[PBEsol] Fe3Ni3C in #57: compression modulus = 212 GPa
[r²SCAN+U] Mo2O5 (dimolybdenum pentoxide) in #12: compression modulus = 20 GPa
[PBEsol] Co3Al2 in #139: compression modulus = 191 GPa
[r2SCAN] Co2VO6 in P-31m: compression modulus = 276 GPa
[r2SCAN] Zn4Ge5As6Po in #216: compression modulus = 64 GPa
[r2SCAN] SrZrNSF in #59: compression modulus = 92 GPa
[r2SCAN] gamma2-Mn5Al8 in #160: compression modulus = 87 GPa
[r2SCAN] MoFe2Ru3 in #166: compression modulus = 242 GPa
[r2SCAN] LiScP8 in P-1: compression modulus = 57 GPa
[r2SCAN] GeBAsO6 in #9: compression modulus = 56 GPa
[r²SCAN+U+rVV10] ilmenite-type CuVO3 in #148: compression modulus = 157 GPa
[r2SCAN] Nb3Mn20C6 in #225: compression modulus = 139 GPa
[r2SCAN] hexagonal bismuth orthophosphate in #152: compression modulus = 64 GPa [lab value: BiPO4 (P21/c): bulk modulus = 117 GPa (high-pressure powder X-ray diffraction)]
[r²SCAN+U] Mg2VO3 in #139: compression modulus = 174 GPa
[r2SCAN] Pa2CoC2 in I4/mmm: compression modulus = 155 GPa
[r2SCAN] ordered CrSe0.5S0.5 in #187: compression modulus = 84 GPa
[r2SCAN] Y2Nb2O7 in #227: compression modulus = 190 GPa
[r²SCAN+U] bixbyite Ti2O3 in Ia-3: compression modulus = 198 GPa [lab value: Ti2O3 (R-3c): bulk modulus = 207.6 GPa (adiabatic)]
[r²SCAN+rVV10] FePdSb6 in #201: compression modulus = 93 GPa
[r2SCAN] MgGeO3 in C2221: compression modulus = 67 GPa [lab value: MgGeO3 (ilmenite, R-3): bulk modulus = 195 GPa (diamond-anvil powder XRD)]
[r²SCAN+U] Na3CrO4 in #62: compression modulus = 47 GPa
[r2SCAN] BeWN2 in #160: compression modulus = 307 GPa
[r2SCAN] Ba3Hf2O7 in #139: compression modulus = 135 GPa
[r2SCAN] ZrRh4Ir in #123: compression modulus = 255 GPa